Benchmark for Mg3Sb2 (P-3m1)

Band gap
- calculated, G0W0@r2SCAN, on the r2SCAN+rVV10 structure: 0.96 eV
- calculated, GW (G0W0@PBEsol): 0.56 eV
- calculated, HSE06 with spin-orbit coupling, on the r2SCAN+rVV10 structure: 0.49 eV
- calculated, r2SCAN+rVV10, corrected for spin-orbit coupling: 0.44 eV
- calculated, hybrid DFT (HSE06): 0.61 eV
- calculated, GW (G0W0@PBE): 0.54 eV
- calculated, DFT (r2SCAN): 0.60 eV
- calculated, DFT-PBEsol: 0.12 eV
- calculated, PBE0: 1.18 eV
- calculated, PBEsol+D3: 0.15 eV
- calculated, DFT (LDA): 0.10 eV
- calculated, LDA (VWN): 0.15 eV
- calculated, GW (G0W0@LDA): 0.45 eV
- calculated, LC-ωPBE, on the r2SCAN+rVV10 structure: 4.32 eV
- experiment: 0.82 eV (hexagonal)

Density
- calculated, optB86b-vdW: 4.02 g/cm³
- calculated, r2SCANh: 4.03 g/cm³
- calculated, DFT-PBE: 3.95 g/cm³
- calculated, DFT-PBEsol: 4.071 g/cm³
- calculated, hybrid DFT (HSE06): 4.02 g/cm³
- calculated, HSEsol: 4.11 g/cm³
- calculated, r2SCAN+rVV10: 4.05 g/cm³
- calculated, DFT (r2SCAN): 4.016 g/cm³
- experiment: 4.088 g/cm³ (α)
- experiment: 3.99 g/cm³ (hexagonal, 298 K)
- experiment: 4.09 g/cm³
- experiment: 4.01 g/cm³ (α, calculated from X-ray cell)

Lattice thermal conductivity at 300 K
- calculated, Boltzmann equation in the hybrid HSE06, by the Boltzmann equation in HSE06: 1.37 W/(m K)
- calculated, Boltzmann equation in r2SCAN: 1.36 W/(m K)
- calculated, Boltzmann equation in PET-MAD, on a structure that the potential relaxed and DFT didn't, by the Boltzmann equation in a learned potential: 1.34 W/(m K)
- calculated, DFT-PBEsol: 1.701 W/(m K)
- calculated, Boltzmann equation in r2SCAN+rVV10: 1.55 W/(m K)
- calculated, PET-OMat-S (machine-learned potential): 1.123 W/(m K)
- calculated, r2SCAN+rVV10: 1.6 W/(m K)
- calculated, PET-MAD-S 1.6 (machine-learned potential): 1.341 W/(m K)
- experiment: 1.4 W/(m K) (thermal conductivity, 300 K, lattice part, undoped p-type, approximate)
- experiment: 2.08 W/(m K) (thermal conductivity, 295 K)

Young's modulus
- calculated, PET-OMAD-S (machine-learned potential): 50.55 GPa
- calculated, DFT-PBE: 43.87 GPa
- calculated, SevenNet-l3i5+D3(BJ) (machine-learned potential): 39.45 GPa
- calculated, PET-OMat-S (machine-learned potential): 38.99 GPa
- calculated, LAK: 40.61 GPa
- calculated, PET-OMat-S+D3(BJ) (machine-learned potential): 51.04 GPa
- calculated, r2SCAN+rVV10: 54 GPa
- calculated, BLYP+D3(BJ): 60.88 GPa
- calculated, DFT (r2SCAN): 51 GPa
- calculated, DFT (LDA): 54.06 GPa
- calculated, r2SCAN+D3(BJ): 55.86 GPa
- calculated, DFT-PBEsol: 50.6 GPa
- calculated, SevenNet-0 (machine-learned potential): 40.43 GPa
- calculated, PBEsol+SOC: 47.89 GPa
- experiment: 41 GPa (approximate value)

Lattice constant c
- calculated, r2SCAN+rVV10: 7.216 Å
- calculated, LAK: 7.305 Å
- calculated, DFT-PBEsol: 7.182 Å
- calculated, BLYP: 7.43 Å
- calculated, hybrid DFT (HSE06): 7.211 Å
- calculated, MS2: 7.211 Å
- calculated, HSE06+D3: 7.052 Å
- calculated, r2SCAN0: 7.201 Å
- calculated, BEEF-vdW: 7.337 Å
- calculated, PBE0: 7.214 Å
- calculated, DFT (LDA): 7.11 Å
- calculated, DFT-PBE: 7.267 Å
- calculated, DFT (r2SCAN): 7.244 Å
- calculated, rVV10: 7.319 Å
- experiment: 7.23 Å (La2O3 type (D5_2))
- experiment: 7.24 Å (La2O3 type)

Volume
- calculated, DFT (r2SCAN): 26.17 Å³/atom
- calculated, PBE+D2: 25.86 Å³/atom
- calculated, r2SCAN-L: 25.78 Å³/atom
- calculated, hybrid DFT (HSE06): 26.13 Å³/atom
- calculated, SevenNet-l3i5+D3(BJ) (machine-learned potential): 25.49 Å³/atom
- calculated, DFT-PBEsol: 25.81 Å³/atom
- calculated, revPBE: 27.28 Å³/atom
- calculated, PET-OMATPES (a learned potential that was trained on r2SCAN), at its own relaxed structure and not DFT's: 26.21 Å³/atom
- calculated, PBE0: 26.07 Å³/atom
- calculated, revPBE+D3: 24.69 Å³/atom
- calculated, DFT-PBE: 26.6 Å³/atom
- calculated, BLYP: 27.77 Å³/atom
- calculated, DFT (LDA): 24.94 Å³/atom
- calculated, r2SCAN+D4: 25.87 Å³/atom
- experiment: 26.18 Å³/atom (diffraction)

Thermal expansion at 300 K
- calculated, PET-OMAD-S (machine-learned potential): 20.06 10⁻⁶/K
- calculated, DFT-PBEsol: 17.29 10⁻⁶/K
- experiment: 22.3 10⁻⁶/K (polycrystal, 300 to 773 K, dilatometry)

Shear modulus
- calculated, DFT-PBE: 16.54 GPa
- calculated, DFT (LDA): 20.6 GPa
- calculated, PBEsol+SOC: 18.12 GPa
- calculated, PET-OMat-S+D3(BJ) (machine-learned potential): 19.27 GPa
- calculated, SevenNet-0 (machine-learned potential): 15.16 GPa
- calculated, BLYP+D3(BJ): 23.54 GPa
- calculated, r2SCAN+D3(BJ): 21.35 GPa
- calculated, SevenNet-l3i5+D3(BJ) (machine-learned potential): 14.49 GPa
- calculated, PET-OMAD-S (machine-learned potential): 19.24 GPa
- calculated, r2SCAN+rVV10: 21 GPa
- calculated, DFT (r2SCAN): 19 GPa
- calculated, LAK: 15.12 GPa
- calculated, DFT-PBEsol: 19.26 GPa
- calculated, PET-OMat-S (machine-learned potential): 14.48 GPa
- experiment: 15.7 GPa (resonant ultrasound spectroscopy)

Hole mobility at 300 K
- calculated, PBEsol on HSE06 bands+SOC: 243.6 cm²/(V s)
- experiment: 82 cm²/(V s) (hexagonal, 300 K)

Electron mobility at 300 K
- calculated, PBEsol on HSE06 bands+SOC: 365.9 cm²/(V s)
- calculated, AMSET without the carriers' screening of phonons (r2SCAN's bands fitted to HSE06's, with spin-orbit coupling): 201 cm²/(V s)
- experiment: 20 cm²/(V s) (298 K)
- experiment: 19 cm²/(V s) (hexagonal, 300 K)